At the DFT (PBEsol) level, α-GeTe (space group R3m) (-1% biaxial strain in the (11-20) plane) shows a calculated smallest direct gap of 0.449 eV.

At the HSE06@PBE level, orthorhombic InBN$_2$ (space group Pmm2) shows a calculated smallest direct gap of 1.954 eV.

At the HSE06@PBE level, trigonal LaLuS$_3$ (space group P3m1) shows a calculated band gap of 3.03 eV.

At the SevenNet-l3i5 (machine-learned potential) level, cubic LiCuZr$_4$S$_8$ (space group F$\bar{4}$3m) shows a shear modulus (Hill average) of 18.68 GPa, a Young's modulus (Hill average) of 51.72 GPa, an elastic constant C11 of 94.62 GPa, an elastic constant C12 of 64.37 GPa and an elastic constant C44 of 21.52 GPa.

At the DFT (PBEsol) level, monoclinic BaAl$_2$ZrO$_6$ (space group P2$_1$/m) shows an electron effective mass of 0.66 m_e.

According to PET-OMAD-S (machine-learned potential), trigonal HfZr$_2$N$_3$ (space group P$\bar{3}$m1) (-2.4% uniaxial strain parallel to [11$\bar{2}$0]) has an energy relative to the unstrained cell of 6.663 meV/atom and a uniaxial stress, positive in tension of -7.715 GPa.

At the DFT (r2SCAN) level, hexagonal NaC$_{12}$ (space group P6/mmm) (remark: doubtful: it includes the strain energy of another functional's geometry) shows a formation energy of -0.10 eV/atom.

At the r²SCAN+rVV10 level, Bi4SeS (space group P-3m1) shows a formation energy of -0.19 eV/atom.

According to DFT (PBEsol), 2H-CuAlO$_2$ (-2% biaxial strain parallel to (0001)) has a volume of 9.6 Å³/atom. In experiments on unstrained CuAlO2 (P63/mmc), the volume is 9.99 Å³/atom (diffraction).

At the DFT (PBE) level, alpha-Sn (space group Fd-3m) (remark: doubtful) shows a density of states within about 0.2 eV of the Fermi level of 0.055 states/eV per atom.

At the HSE03 level, orthorhombic Zn$_4$SSe$_2$Te (space group Pmm2) (+2% uniaxial strain parallel to [100]) shows a calculated band gap of 1.91 eV.

According to DFT (PBE), orthorhombic ZrO$_2$ (space group Pca2$_1$) (+1.6% uniaxial strain parallel to [001]) (remark: doubtful) has an electron effective mass of 1.32 m_e.

At the PBE+U level, monoclinic Fe$_6$NbPb$_4$O$_{16}$ (space group C2) shows a lattice constant a of 14.13 Å, a lattice constant b of 10.09 Å, a lattice constant c of 10.03 Å and a β of the conventional cell of 134.6 °.

At the MACE-MPA-0+D3(BJ) (machine-learned potential) level, alpha-ZrNI (space group Pmmn) shows a shear modulus (Hill average) of 31.97 GPa, a Young's modulus (Hill average) of 81.87 GPa and a Poisson's ratio (Hill average) of 0.280.

At the MACE-MPA-0 (machine-learned potential) level, wurtzite CdS (remark: doubtful: it includes the strain energy of another functional's geometry) shows an energy relative to the zinc blende structure of -3.58 meV/atom.

At the PBE+D3(BJ) level, trigonal Pt$_3$S$_2$Se$_4$ (space group P3m1) (+1.5% biaxial strain parallel to (0001)) shows an energy relative to the unstrained cell of 5.396 meV/atom and a mean in-plane stress, positive in tension of 2.982 GPa.

At the SevenNet-l3i5 (machine-learned potential) level, GeSiO4 (space group P21) (+1.5% uniaxial strain along [100]) shows a volume of 15.7 Å³/atom.

At the PET-OMat-S (machine-learned potential) level, tetragonal PbTiO3 (space group P4mm) (+1% biaxial strain in the (001) plane) (remark: doubtful: it relaxed to a cell whose proportions differ from the given one's by over 8%) shows a volume of 14.0 Å³/atom. In experiments on unstrained PbTiO3 (P4mm), the volume is 12.62 Å³/atom (298 K, diffraction).

At the revPBE level, cubic Hf$_3$ZrN$_4$ (space group Pm$\bar{3}$m) shows a volume of 11.9 Å³/atom.

At the DFT (r2SCAN) level, cubic LiI (space group Fm$\bar{3}$m) (under an applied pressure of 4 GPa) (remark: doubtful) shows a calculated smallest direct gap of 5.650 eV. Experiment gives LiI (rock salt, Fm-3m) at ambient pressure a band gap of 6.1 eV (mostly low-temperature values).

According to DFT (PBEsol), cubic Mg$_3$Cu$_3$As$_4$ (space group P$\bar{4}$3m) has a density of states within about 0.2 eV of the Fermi level of 0.475 states/eV per atom, a shear modulus (Hill average) of 13.11 GPa, a Young's modulus (Hill average) of 37.07 GPa, an elastic constant C11 of 94.25 GPa, an elastic constant C12 of 60.74 GPa and an elastic constant C44 of 11.11 GPa.

According to DFT (LDA), siderite (FeCO3) (space group R-3c) (+1.6% biaxial strain in the (0001) plane) has a magnetic moment of 0.80 μB/atom.

At the DFT (PBE) level, Ti3Fe2Si3 (space group P63/mcm) shows a lattice constant a of 7.144 Å and a lattice constant c of 4.842 Å.

According to MACE-MPA-0 (machine-learned potential), rhombohedral Sc$_3$AlN$_4$ (space group R$\bar{3}$m) has an elastic constant C44 of 138.7 GPa, a Poisson's ratio (Hill average) of 0.217, a longitudinal speed of sound in a polycrystal of 9.888 km/s, a transverse speed of sound in a polycrystal of 5.941 km/s and an elastic Debye temperature of 886.6 K.

At the SevenNet-l3i5 (machine-learned potential) level, orthorhombic Sn$_3$CO$_8$ (space group Cmmm) shows a lowest optical phonon at the zone centre (negative if imaginary) of -504.8 cm⁻¹.

At the DFT (PBE) level, tetragonal AuCu$_2$AsS$_4$ (space group P$\bar{4}$2m) shows a lattice constant a of 5.499 Å, a lattice constant c of 5.340 Å, a density of 5.421 g/cm³ and a mean distance to the nearest neighbour of 2.336 Å.

According to DFT (PBE), cubic MnNiSb (space group F$\bar{4}$3m) (cell parameters taken from MnPtSb) has a density of states within about 0.2 eV of the Fermi level of 0.388 states/eV per atom, a mean Fermi velocity of 6.003 10⁵ m/s, a spin polarisation near the Fermi level of 47.91 % and a largest spin moment on one atom of 3.917 μB. As measured, unstrained MnNiSb (F-43m) has an ordered moment of 3.85 μB (for Mn, XMCD sum rules).

At the DFT (PBEsol) level, CoFe (space group Cmmm) (-1% uniaxial strain along [001]) shows a lattice constant a of 2.800 Å, a lattice constant b of 3.972 Å, a lattice constant c of 3.899 Å, a density of 8.790 g/cm³, a mean distance to the nearest neighbour of 2.400 Å and a shortest distance from Fe to its first shell of neighbours of 2.400 Å. In the lab, unstrained CoFe (wairauite, Pm-3m) shows a density of 8.2 g/cm³.

At the MACE-MPA-0 (machine-learned potential) level, monoclinic IrNi$_3$Si$_4$ (space group Pm) (-2% biaxial strain parallel to (100)) shows a volume of 12.5 Å³/atom.

At the DFT (PBE) level, hexagonal SnGe (space group P6$_3$mc) (+1.6% uniaxial strain parallel to [11$\bar{2}$0]) shows a mean transverse strain of -0.335 %.

According to DFT (PBEsol), hexagonal In$_2$GaAlSe$_6$ (space group P$\bar{6}$m2) has a bulk modulus of 65 GPa.

At the TPSS level, rhombohedral TaNb$_4$P$_5$ (space group R$\bar{3}$m) (under an applied pressure of 12 GPa) shows a density of states within about 0.2 eV of the Fermi level of 0.691 states/eV per atom.